| compound | space group | case | theory | remark | theoretical band gap E<sub>g</sub> [eV] | experimental value |
|---|---|---|---|---|---|---|
| Co<sub>3</sub>Cu<sub>2</sub> | P3m1, #156 | (0001) plane strained biaxially by -2% | PBE | - | 0.00 | - |
| CuNiCl<sub>4</sub> | Cmmm, #65 | cell parameters taken from CuFeCl<sub>4</sub> | LAK | - | 0.00 | - |
| Na2Ag3Cl5 | C2/m | -3% biaxial strain in the (100) plane, other dimensions held | PBE | - | 2.00 | - |
| GeSi7 | I-42m | - | PBE | - | 0.51 | - |
| rhombohedral aluminum carbide | R-3m, #166 | uniaxial [0001] strain of +3% | HSE06 | - | 2.11 | unstrained Al4C3 (R-3m): band gap = 3.0 eV (approximate value) |
| AlSc<sub>5</sub>GaN<sub>7</sub> | Cm, #8 | - | PBEsol | - | 0.32 | - |
| GeSn<sub>4</sub> | R-3m, #166 | uniaxial [010] strain of -1.2% | PBEsol | - | 0.00 | - |
| WMoSe<sub>4</sub> | P-6m2, #187 | - | LDA | - | 0.84 | Mo0.5W0.5Se2 (monolayer, P63/mmc): optical gap = 1.57 eV (monolayer, 300 K, photoluminescence) |
| GeSiO<sub>4</sub> | P-6m2, #187 | - | HSE06@PBE | - | 5.82 | - |
| marcasite-type ruthenium diphosphide | Pnnm, #58 | - | HSE06 | - | 1.20 | optical gap = 0.8 eV (single crystal, 298 K, contains 0.85 wt% Sn from flux, optical absorption edge) |
| argutite (germanium dioxide) | - | - | PBE | - | 1.20 | optical gap = 5.35 eV (rutile, direct-allowed transition) |
| bismuth titanate | C2/m, #12 | at 8 GPa | HSEsol | - | 3.35 | Bi4Ti3O12 (phase not stated) at ambient pressure: band gap = 3.1 eV |
| SiGe<sub>7</sub> | P-43m, #215 | (111) plane strained biaxially by -1.6% | optB88-vdW | doubtful: the gap is so narrow that the bands may be crossed or inverted | 0.09 | - |
| tantalum nitride | P-62m, #189 | (0001) plane strained biaxially by +1% | PBEsol | - | 0.00 | unstrained TaN (ε, hexagonal, P-62m): band gap = 0 eV (a metal, no gap) |
| MoReTe<sub>4</sub> | P-6m2, #187 | - | r2SCAN+rVV10 | - | 0.00 | - |
| Zr<sub>3</sub>Si<sub>2</sub> | P4/mbm, #127 | - | LDA | - | 0.00 | - |
| Al<sub>6</sub>N<sub>2</sub>As<sub>3</sub>Sb | P3m1, #156 | - | PBE+D3(BJ) | - | 0.00 | - |
| diamond cubic silicon | Fd-3m, #227 | - | LDA | - | 0.48 | band gap = 1.1 eV (bulk) |
| K2NiF4-type strontium orthotitanate | - | - | HSE06 | - | 3.42 | band gap = 3.25 eV (powder, photoelectrochemical photocurrent spectrum) |
| WMo3O12 | Pm | +1.5% uniaxial strain along [100] | r2SCAN+SOC | - | 1.99 | - |
| WMoS<sub>4</sub> | P-6m2, #187 | - | PBE+D3(BJ) | - | 0.81 | WMoS4 (alloy, P63/mmc): band gap = 1.4 eV (photoluminescence at ambient conditions) |
| niobium diselenide | - | two-dimensional crystal, ε<sub>biax</sub> = +1% in plane | r2SCAN | - | 0.00 | - |
| K<sub>2</sub>TaSbO<sub>6</sub> | P4/mmm, #123 | uniaxial [110] strain of +1% | r2SCAN | - | 1.21 | - |
| PbSrSn2O6 | P4/mmm | - | HSE06@PBE | - | 2.76 | - |
| Sc<sub>3</sub>GaO<sub>6</sub> | R3, #146 | (11-20) plane strained biaxially by +1.5% | vdW-DF | - | 4.21 | - |
| PtNi<sub>3</sub>Si<sub>4</sub> | Pm, #6 | at 7.5 GPa | PBEsol | - | 0.00 | - |
| carobbiite (potassium fluoride) | - | uniaxial [001] strain of -1% | HSE06 | - | 8.30 | unstrained KF (Fm-3m): band gap = 10.9 eV |
| GeSi5N8 | Pm | +0.75% biaxial strain in the (001) plane | HSE06@PBE | - | 5.32 | - |
| beta-SnS | Cmcm | - | HSE06@PBE | - | 0.70 | SnS (orthorhombic (GeS-type, Pnma)): band gap = 1.16 eV (single crystal, 20 K, x-polarised optical absorption) |
| Bi<sub>2</sub>AlGaO<sub>6</sub> | R3, #146 | - | B3LYP | - | 4.64 | - |
| Pd<sub>2</sub>HgAg | C2/m, #12 | (010) plane strained biaxially by +1% | r2SCAN | - | 0.00 | - |
| In5P3As2 | Cm | +2.4% uniaxial strain along [010] | PBE0@PBE | doubtful: a single step from semilocal orbitals may not be sound here | 0.98 | In5P3As2 (alloy, F-43m): band gap = 0.93 eV (film, 4 K, photoluminescence) |